r²SCAN gives Ra2LaTaO6 (No. 166) a volume of 18 Å³ per atom. r2SCAN+rVV10 predicts that K3SbS4 (Fmm2) has a volume of 28 Å³ per atom. As measured, K3SbS4 (Cmc21) has a volume of 29.12 Å³/atom (diffraction). r²SCAN gives MgPd3H (Pm-3m) a volume of 13 Å³ per atom. r2SCAN+rVV10 predicts that ZnC2PH6F (P21/c) has a volume of 10 Å³ per atom. r²SCAN predicts that Cs2SbO2(AsO4) (No. 11) has a volume of 19 Å³ per atom. HSE06+D3 gives Li3(NH2)2Br (No. 71) a volume of 11 Å³ per atom. r2SCAN+rVV10 predicts that Ge3SbTe4I (No. 156) has a volume of 30 Å³ per atom. r²SCAN gives CuZn4P3 (No. 8) a volume of 17 Å³ per atom. GGA-PBE predicts that Na3VPt4 (No. 217) has a volume of 18 Å³ per atom. r²SCAN gives RuBeSi (No. 107) a volume of 11 Å³ per atom. r²SCAN gives Li3AlGe (No. 160) a volume of 15 Å³ per atom. r²SCAN predicts that Na3InCl4 (No. 160) (without spin polarization) has a volume of 25 Å³ per atom. r2SCAN+rVV10 predicts that KAg3S2 (No. 164) has a volume of 26 Å³ per atom. r2SCAN+rVV10 predicts that KCrSnS4 (Pm) has a volume of 24 Å³ per atom. r²SCAN predicts that NaLa2Cu2Br2 (P-6m2) has a volume of 27 Å³ per atom. r2SCAN+rVV10 predicts that TlH3S2 (Pmc21) has a volume of 19 Å³ per atom. r²SCAN predicts that WRe (No. 221) has a volume of 15 Å³ per atom. r²SCAN gives Tm3ScTe6 (No. 43) a volume of 33 Å³ per atom. optB86b-vdW gives antimony selenoiodide (No. 62) a volume of 32 Å³ per atom. Measurements on it find a volume of 31.15 Å³/atom (diffraction). r²SCAN gives Li2CuP (P63/mmc) a volume of 13 Å³ per atom. When it is measured, the volume is 13.67 Å³/atom (150 K, diffraction). GGA-PBEsol predicts that LiPdCuBe (P4/nmm) has a volume of 12 Å³ per atom. r²SCAN predicts that ThPd5 (P6/mmm) has a volume of 18 Å³ per atom. r²SCAN predicts that lithia (No. 225) has a volume of 8 Å³ per atom. When it is measured, the volume is 8.26 Å³/atom (diffraction). r²SCAN gives Ac2Ge2O7 (No. 36) a volume of 13 Å³ per atom.